| compound | space group | case | functional | result | measured |
|---|---|---|---|---|---|
| Mo<sub>3</sub>W<sub>5</sub>N<sub>8</sub> | C2/m, no. 12 | - | PET-OMat-S (machine-learned potential) | lowest zone-center optical phonon frequency (negative if imaginary) -77.33 1/cm | - |
| BaGa<sub>2</sub>H<sub>2</sub> | P-3m1, no. 164 | +3% uniaxial strain along [0001] | PBEsol | lowest zone-center optical phonon frequency (negative if imaginary) 95.44 1/cm | - |
| L12 PtNi3 | Pm-3m | at 8 GPa | PET-OMat-S (machine-learned potential) | lowest zone-center optical phonon frequency (negative if imaginary) 162.2 1/cm | - |
| Li<sub>4</sub>PCl | R-3m, no. 166 | -3% biaxial strain in the (0001) plane | PBEsol | lowest zone-center optical phonon frequency (negative if imaginary) 81.82 1/cm | - |
| InS | - | sheet, on the lattice of InSe | PBE | lowest zone-center optical phonon frequency (negative if imaginary) 37.30 1/cm | - |
| GePbC2 | P-6m2 | - | LDA | lowest zone-center optical phonon frequency (negative if imaginary) -268.7 1/cm | - |
| Cu<sub>2</sub>InGaO<sub>4</sub> | P-3m1, no. 164 | +2.4% biaxial strain in the (10-10) plane, other dimensions held | PET-OMat-S (machine-learned potential) | lowest zone-center optical phonon frequency (negative if imaginary) 47.75 1/cm | - |
| Sr2MgWO6 | I4/m | +2% biaxial strain in the (001) plane, other dimensions held | r2SCAN | lowest zone-center optical phonon frequency (negative if imaginary) -50.83 1/cm | - |
| GaAlN<sub>2</sub> | Pmn2<sub>1</sub>, no. 31 | - | PBEsol | lowest zone-center optical phonon frequency (negative if imaginary) 156.4 1/cm; average ε<sub>∞</sub> 5.129; n<sub>∞</sub> (orientational average) 2.265 | Al0.5Ga0.5N (alloy, P63mc): electronic permittivity = 4.4 (film, in the basal plane, infrared ellipsometry) |
| MoSe<sub>2</sub> | - | two-dimensional crystal | r2SCAN+rVV10 | lowest zone-center optical phonon frequency (negative if imaginary) 168.0 1/cm | - |
| LiHgC<sub>12</sub> | P6/mmm, no. 191 | - | GFN1-xTB (tight binding) | lowest zone-center optical phonon frequency (negative if imaginary) 11.79 1/cm | - |
| RbPbI<sub>2</sub>Br | P4/mmm, no. 123 | at 1 GPa | PBEsol | lowest zone-center optical phonon frequency (negative if imaginary) -30.87 1/cm | - |
| Ti<sub>3</sub>WCo<sub>8</sub> | R3m, no. 160 | - | SevenNet-l3i5 (machine-learned potential) | lowest zone-center optical phonon frequency (negative if imaginary) 29.99 1/cm | - |
| CdZn<sub>4</sub>SSe<sub>4</sub> | R3m, no. 160 | - | PET-OMAD-S (machine-learned potential) | lowest zone-center optical phonon frequency (negative if imaginary) 31.33 1/cm | - |
| YSc2N3 | C2/m | +1.5% biaxial strain in the (001) plane | MACE-MPA-0+D3(BJ) (machine-learned potential) | lowest zone-center optical phonon frequency (negative if imaginary) 165.5 1/cm | - |
| MgCdTe<sub>2</sub> | P-4m2, no. 115 | -1.6% uniaxial strain along [001] | PBE | lowest zone-center optical phonon frequency (negative if imaginary) 43.54 1/cm | - |
| BiInGa2O6 | P-3m1 | - | PBEsol | lowest zone-center optical phonon frequency (negative if imaginary) 58.78 1/cm | - |
| Mg<sub>3</sub>ZnO<sub>4</sub> | Cmmm, no. 65 | -2.4% uniaxial strain along [010] | PET-OMat-S (machine-learned potential) | lowest zone-center optical phonon frequency (negative if imaginary) 134.0 1/cm | - |
| RhCo | P-6m2, no. 187 | +2% biaxial strain in the (0001) plane | PBEsol | lowest zone-center optical phonon frequency (negative if imaginary) 160.6 1/cm | - |
| LiNbO<sub>3</sub> | P4mm, no. 99 | +3.38% shear strain between [001] and [110] | MACE-MPA-0 (machine-learned potential) | lowest zone-center optical phonon frequency (negative if imaginary) 185.5 1/cm | - |
| InGaAs2 | P3m1 | -0.75% biaxial strain in the (11-20) plane | PBEsol | lowest zone-center optical phonon frequency (negative if imaginary) 41.93 1/cm | - |
| Mg<sub>2</sub>HfZrO<sub>6</sub> | P4/mmm, no. 123 | - | PBEsol | lowest zone-center optical phonon frequency (negative if imaginary) -255.9 1/cm | - |
| Pb3ZrSn2O9 | Cmmm | - | SevenNet-0 (machine-learned potential) | lowest zone-center optical phonon frequency (negative if imaginary) -137.7 1/cm | - |
| Sc2InGaO6 | P-6m2 | - | MACE-MPA-0 (machine-learned potential) | lowest zone-center optical phonon frequency (negative if imaginary) -123.8 1/cm | - |
| MgLi<sub>2</sub> | Fd-3m, no. 227 | -1% biaxial strain in the (001) plane | SevenNet-0 (machine-learned potential) | lowest zone-center optical phonon frequency (negative if imaginary) -42.71 1/cm | - |
| MgHgSe<sub>2</sub> | P3m1, no. 156 | -0.75% uniaxial strain along [1-100] | SevenNet-l3i5 (machine-learned potential) | lowest zone-center optical phonon frequency (negative if imaginary) 38.40 1/cm | - |
| MoPd<sub>2</sub>Co<sub>3</sub>Si<sub>3</sub> | Amm2, no. 38 | - | MACE-MPA-0 (machine-learned potential) | lowest zone-center optical phonon frequency (negative if imaginary) 101.4 1/cm | - |
| Al<sub>5</sub>P<sub>3</sub>As<sub>2</sub> | Cm, no. 8 | - | GFN1-xTB (tight binding) | lowest zone-center optical phonon frequency (negative if imaginary) 66.92 1/cm | - |
| Mg<sub>2</sub>AsI | R3m, no. 160 | - | PET-OMAD-S (machine-learned potential) | lowest zone-center optical phonon frequency (negative if imaginary) 40.49 1/cm | - |
| Gd2O3 | P-3m1 | on the lattice of Y2O3 | PET-OMat-S (machine-learned potential) | lowest zone-center optical phonon frequency (negative if imaginary) 103.4 1/cm | - |
| Ru<sub>4</sub>GeSi<sub>3</sub> | Pm, no. 6 | - | SevenNet-l3i5 (machine-learned potential) | lowest zone-center optical phonon frequency (negative if imaginary) 89.86 1/cm | - |
| Li<sub>2</sub>MgZrO<sub>4</sub> | I-4m2, no. 119 | +1.6% uniaxial strain along [001] | PBEsol | lowest zone-center optical phonon frequency (negative if imaginary) -94.07 1/cm; average ε<sub>∞</sub> 4.021; n<sub>∞</sub> (orientational average) 2.005; birefringence n<sub>∥</sub> − n<sub>⊥</sub> relative to the optic axis 0.034 | - |